[DFT-r2SCAN] ZrSb2 in Pnnm, #58: density = 7.48 g/cm³, energy above competing phases = -18 meV/atom, cohesive energy = 4.23 eV/atom, states at Fermi level = 0.17 per eV per atom
[DFT-r2SCAN] alpha-SrSiO3: density = 3.65 g/cm³, energy above competing phases = -57 meV/atom, cohesive energy = 6.25 eV/atom; vs experiment: density 3.65 g/cm³ (monoclinic)
[DFT-r2SCAN] chalcopyrite CuBSe2 in I-42d, #122: net magnetic moment = 0.0 μB/atom
[r²SCAN+rVV10] γ′-U2Mo: density = 16.92 g/cm³, energy above competing phases = 100 meV/atom, cohesive energy = 5.91 eV/atom, states at Fermi level = 1.49 per eV per atom
[DFT-HSE06] Ag8Ga7SbO16 in R-3m, #166: net magnetic moment = 0.0 μB/atom
[DFT-r2SCAN] LaPtGa in Pnma, #62: volume = 22 Å³/atom
[HSE06, as a correction to r²SCAN+rVV10] zincblende GaSb in F-43m, #216, (110) slab: ionisation energy by HSE06 = 4.74 eV, electron affinity by HSE06 at the most stable face = 3.63 eV; vs experiment: ionisation energy 4.91 eV ((110) face), electron affinity 4.06 eV (single crystal, (110) face, photoelectric threshold minus gap)
[the study of a defect (r²SCAN+rVV10, against HSE06's band edges)] TiS2 in R-3m, #166, Al in an interstitial position: defect's formation energy in mid-gap, under the growth that favours it = 0.77 eV, interstitial's formation energy in mid-gap, from its element = -2.08 eV
[DFT-r2SCAN] Ho2NiIn in P4/mmm, #123, (102) slab, NM calculation: surface energy = 1.0 J/m2
[DFT-r2SCAN] Hf2ZrSb in Cmcm, #63, (131) slab: surface energy = 1.5 J/m2
[DFT-r2SCAN] ThFe4Co in P-6m2: shear modulus = 61 GPa, Young's modulus = 160 GPa
[PBEsol+U+V] AgMnVO4 in Pnma, #62, element: Mn: mean U by linear response = 6.99 eV, mean V to the ligands by linear response = 0.94 eV, d share of the valence-band top by PBEsol+U+V = 53 %